DFT results

BaCdSbF (#129) was studied in AFQMC on cohesion (against r²SCAN+rVV10), where its cohesive energy correction ΔE_coh from AFQMC equals -0.21 eV atom⁻¹. Within DFT-r2SCAN, Zr₂TcIn (#123) is found to have a net magnetic moment μ of 0.00 μB/atom. Within r²SCAN+rVV10, Ti₅Te₄ (#87) (spin polarization neglected) is found to have a mean atomic volume of 21.3 A^3/atom. Experimentally, Ti5Te4 (I4/m) has a volume of 21.65 Å³/atom (diffraction). Within DFT-HSE06, ZnTe (F-43m) is found to have a calculated direct gap E_g^dir of 2.24 eV and a calculated band gap including spin-orbit coupling of 1.93 eV. When it is measured, the band gap is 2.39 eV (2 K) and the band gap is 2.28 eV (298 K). Within DFT-r2SCAN, Ba₃Mo₂O₈ (#15) is found to have a net magnetic moment μ of 0.00 μB/atom. Within r²SCAN+rVV10, Au₂SnSeS₂ (#36) is found to have an enthalpy of formation of -0.19 eV atom⁻¹. Within DFT-r2SCAN, Mg₇In₅ (#12) is found to have a mean atomic volume of 23.1 A^3/atom. Within DFT-r2SCAN, MnGa₆ (#11) is found to have a modulus of rigidity of 25 GPa and a Young's modulus E of 67 GPa. Within DFT-r2SCAN, a (132) slab of Hf₂Ni₃Ga₅ (#36) (spin polarization neglected) is found to have a surface energy γ of 1.60 J m⁻². PtCrO₄ (#65) was studied in DFT-r2SCAN, where its calculated density equals 8.46 g cm⁻³, its signed distance to the hull of all other phases (positive above) equals 6 meV per atom and its cohesive energy E_c equals 4.82 eV atom⁻¹. L21 Ni₂MnSn was studied in r²SCAN+DMFT at 600 K with a fixed double counting, paramagnetic, where its DMFT spectral gap in the paramagnetic state equals 0.0 eV, its largest single-axis instantaneous local moment from dynamical mean-field theory equals 3.71 μ_B and its largest PM-state long-lived site magnetic moment along one axis calculated with DMFT equals 3.57 μ_B. Bi4Ti3O12 (Cc) was studied in PBEsol+DMFT at 600 K, where its percentage of magnetic-ion-derived states at the poorer edge of the DMFT gap E_g, reported as 0 if E_g is zero or set by a wide band equals 0.00 %. Within DFT-r2SCAN, CaMgB₂O₅ (#14) is found to have a bulk elastic modulus of 111 GPa. K5Sc3F14 (P4/mnc) was studied in DFT-HSE06, where its calculated E_g equals 8.90 eV. Within DFT-PBEsol, Ni₂SbTe (#187) is found to have a net magnetic moment μ of 0.00 μB/atom. Zr8Bi (I4/mmm) was studied in the RPA on a reaction (on r²SCAN's orbitals, with some energies from r²SCAN) (remark: with the correction of another form of a product), where its RPA-calculated energy liberated on incorporation of H₂ equals 1.89 eV per molecule.